Calculated properties

## Si2GeSn (R3m)
PBE results
ΔEf: 0.1 eV atom⁻¹

## Al2NP (R-3m)
PET-OMat-S (machine-learned potential) results
remark: without LO-TO splitting
top zone-centre optical mode: 473 cm^-1

## Pb5S3SeTe (R3m), (11-20) surface plane, slab thickness = 8.6 Å
HSEsol results
electron affinity (EA): 3.3 eV

## Sn3Si11C2 (Cm)
PBE results
ΔEf: 0.4 eV atom⁻¹

## R-MnO2, (001) surface plane, slab thickness = 7.0 Å
PBEsol results
remark: not the ground state
mean NN distance: 1.835 Å
extent of the slab's atomic coordinates along the surface normal: 6.572 Å
shortest interatomic distance d_min: 1.767 Å

## GaInAlN3 (C2/m)
PBEsol results
unit-cell edge length a: 15.93 Å
lattice parameter b: 3.046 Å
unit cell dimension c: 5.301 Å
theoretical density: 6.939 g/cm^3
mean NN distance: 2.106 Å
lattice parameter β (conventional cell): 109.4 °

## Li5Cl4Br (I4/mmm), neutral Br on the Cl site (Br_Cl) (site 2 of 2), 50-atom host supercell, chemical potentials taken from the elemental phases
LDA results
remark: doubtful: it includes the strain energy of another functional's geometry
formation energy E_f: 0.4 eV

## MoW2N3 (R32)
r²SCAN results
unit-cell edge length a: 4.958 Å
unit cell dimension c: 8.629 Å

## Ti2NbN3 (I4/mmm)
PBE results
electronic DOS in a window of about ±0.2 eV centered on the Fermi energy: 0.425 states/eV per atom

## wurtzite CdS (P63mc), (11-20) surface plane, slab thickness = 10.5 Å
RPBE results
electron affinity (EA): 4.2 eV
lab value: CdS (P63mc): electron affinity = 4.5 eV (approximate value)

## IrPtPd2Si4 (Pm)
PET-MAD-S 1.6 (machine-learned potential) results
ΔEf: -0.6 eV atom⁻¹

## CdZnSe2 (P3m1), (11-20) surface plane, slab thickness = 6.2 Å
HSE06@PBE results
calculated minimum direct band gap: 2.840 eV
lab value: bulk CdZnSe2 (alloy, F-43m): band gap = 2.1 eV (experimental value quoted from Adachi's 2009 compilation)

## WPtNi (Imm2), (010) surface plane, slab thickness = 3.8 Å
PET-OMat-S (machine-learned potential) results
specific surface energy: 2.7 J m-2

## Ta4Nb2N3 (C2/m)
PBE results
cell volume per atom: 14 Å³/atom

## rocksalt BaSe
MACE-MPA-0+D3(BJ) (machine-learned potential) results
cell volume per atom: 36 Å³/atom
lab value: volume = 35.94 Å³/atom (diffraction)

## orthorhombic LaScO3, (001) surface plane, slab thickness = 5.6 Å
PBEsol results
ionization energy: 5.6 eV

## rock-salt SnSe (Fm-3m), (110) surface, 10.6 Å film
PET-OMat-S (machine-learned potential) results
specific surface energy: 0.4 J m-2

## Sn2SO3 (R-3m), neutral S on the Sn site (S_Sn) (6-fold site), 24-atom host supercell, chemical potentials taken from the elemental phases
SCAN results
remark: doubtful: it includes the strain energy of another functional's geometry
formation energy E_f: 4.3 eV

## Li3Sb (Fm-3m), neutral Sb vacancy, 64-atom cell
PBEsol results
remark: doubtful
total spin moment per cell: 0.244 Bohr magnetons
largest local spin magnetic moment μ_spin: 0.001 Bohr magnetons

## AuInSn (R-3m), (0001) surface, 15.3 Å film
PBE+D3(BJ) results
electronic DOS in a window of about ±0.2 eV centered on the Fermi energy: 0.408 states/eV per atom

## Heusler MnNi2Al, Cr replacing Mn (Cr_Mn), with 25% chromium
PBEsol results
remark: doubtful: the k-mesh, or the interpolation on it, may be too coarse
unit-cell edge length a: 5.710 Å
average distance from the impurity site to the 8 nearest atoms: 2.473 Å
change in average atomic volume: -0.076 %

## Sr2CaF6 (P-3m1)
LDA results
unit-cell edge length a: 3.941 Å
unit cell dimension c: 9.621 Å

## MgZnSSe (P3m1), (11-20) surface plane, slab thickness = 4.1 Å
PBE results
ionization energy: 6.3 eV

## PbSbO2Cl (Cmcm), In substituting for Pb, 1 in 6
PBE results
remark: doubtful
largest local spin magnetic moment μ_spin: 0.182 Bohr magnetons